Calculated properties

Q: What does OFR2 give for β-trigermanium tetranitride (at 5 gigapascals)?
A: The calculated smallest direct gap is 2.279 eV.

Task: estimate the r²SCANh result for Br$_{6}$CdRhTl (space group P312, No. 149) (using the TlCdRhCl$_{6}$ cell parameters).
Answer: calculated smallest direct gap 2.496 eV

Task: estimate the OFR2 result for cubic perovskite calcium zirconium trioxide.
Answer: calculated smallest direct gap 3.746 eV

Task: estimate the HSE06 result for AlIrRuZr (space group F-43m, No. 216).
Answer: calculated smallest direct gap 0.760 eV

Q: What does DD-r²SCANH give for BaMg2O3 (space group Immm) (at 4 GPa)?
A: The calculated smallest direct gap is 6.460 eV.

Task: estimate the HSE06 result for cadmium monoxide (space group R3m, No. 160) (ε_[0001] = +2%, uniaxial).
Answer: calculated smallest direct gap 1.049 eV, energy relative to the unstrained cell 1.560 meV/atom and uniaxial stress, positive in tension 1.594 GPa
Experiment gives unstrained CdO (rock salt, Fm-3m) a smallest direct gap of 2.3 eV.

Q: What does r²SCAN give for ScGa2AlN4 (space group P-42m) (-0.8% biaxial strain in the (100) plane)?
A: The calculated smallest direct gap is 3.350 eV.

Q: What does B1WC give for Cu2InGaSe2S2 (space group Fmm2) (-1.5% uniaxial strain along [010])?
A: The calculated smallest direct gap is 1.050 eV.
Experimentally, Cu2InGaSe2S2 (alloy, I-42d) has a band gap of 1.56 eV (nanostructure, 295 K, optical absorption).

Q: What does evGW0@PBEsol give for Ca2PbBr6 (space group C2/m) (+2.4% biaxial strain in the (001) plane, other dimensions held)?
A: The calculated smallest direct gap is 5.132 eV.

Task: estimate the GW (G0W0@HSE06) result for As$_{2}$Cs$_{2}$HgNa$_{2}$ (space group R-3m, No. 166).
Answer: calculated smallest direct gap 1.734 eV

Q: What does HSE06 give for As$_{4}$Cs$_{3}$H$_{4}$Rb (space group P1, No. 1)?
A: The calculated smallest direct gap is 1.453 eV.

Q: What does PBEsol+D3 give for CuLi$_{2}$RbSe$_{2}$ (space group I4mm, No. 107)?
A: The calculated smallest direct gap is 2.753 eV.

Task: estimate the DD-RSH-CAM result for Mg$_{3}$O$_{8}$SiZn$_{3}$ (space group C2/m, No. 12).
Answer: calculated smallest direct gap 6.223 eV

Q: What does HSE06 give for NaAgHgGeSSe3 (space group P1) (-1% biaxial strain in the (010) plane)?
A: The calculated smallest direct gap is 1.288 eV, the energy relative to the unstrained cell is 0.665 meV/atom and the mean in-plane stress, positive in tension is -0.381 GPa.

Task: estimate the LDA result for K2NaNbSe4 (space group I-42m).
Answer: calculated smallest direct gap 1.371 eV

Task: estimate the GW (G0W0@r²SCAN) result for Al$_{4}$As$_{4}$MgSe (space group R3m, No. 160).
Answer: calculated smallest direct gap 2.788 eV

Q: What does PBEsol give for AsBaO$_{8}$PZr (space group Cm, No. 8)?
A: The calculated smallest direct gap is 4.095 eV.

Q: What does LDA (VWN) give for ScTlSSe (space group P-6m2)?
A: The calculated smallest direct gap is 1.333 eV.

Task: estimate the B1WC result for CdMgO$_{2}$ (space group R3m, No. 160) ((0001) in-plane biaxial strain of +2.4%).
Answer: calculated smallest direct gap 1.996 eV

Q: What does WC give for CsF$_{6}$LiSn (space group P312, No. 149)?
A: The calculated smallest direct gap is 5.703 eV.

Q: What does evGW0@r²SCAN give for B$_{2}$CO (space group I-42d, No. 122)?
A: The calculated smallest direct gap is 5.405 eV.

Task: estimate the OFR2 result for Cs5H3F2 (space group C2/m) (-2.4% biaxial strain in the (001) plane).
Answer: calculated smallest direct gap 2.954 eV

Q: What does evGW@r²SCAN give for CdS$_{2}$Zn (space group P-4m2, No. 115)?
A: The calculated smallest direct gap is 2.986 eV.

Q: What does HSE06+D3(BJ) give for magnesium dibromide (space group R-3m, No. 166)?
A: The calculated smallest direct gap is 5.630 eV.
In experiments on MgBr2 (P-3m1), the band gap is 8.2 eV.

Q: What does DD-r²SCANH give for Ga$_{7}$InS$_{2}$Se$_{6}$ (space group P3m1, No. 156) (at 2 gigapascals)?
A: The calculated smallest direct gap is 2.075 eV.

Task: estimate the HSE06 result for As$_{3}$CsMg$_{2}$Zn$_{2}$ (space group Pmmm, No. 47).
Answer: calculated smallest direct gap 1.485 eV

Task: estimate the HSE03 result for Li2LaAlO4 (space group I-42m).
Answer: calculated smallest direct gap 6.467 eV

Q: What does BLYP+U give for AlVO4 (space group F-43m) (+2% biaxial strain in the (001) plane)?
A: The calculated smallest direct gap is 3.325 eV.

Q: What does WC give for F$_{6}$LuRh (space group R-3, No. 148)?
A: The calculated smallest direct gap is 1.887 eV.

Q: What does DD-RSH-CAM give for Sc3In3AlN7 (space group R3m) (remark: doubtful: the step to a band edge, which was taken from another method's bands, may not hold here)?
A: The calculated smallest direct gap is 2.567 eV.

Q: What does HSE06 give for Sr6S5Te (space group C2/m)?
A: The calculated smallest direct gap is 3.438 eV.

Task: estimate the M08-HX result for Al$_{3}$As$_{3}$GaSb (space group R3m, No. 160).
Answer: calculated smallest direct gap 3.780 eV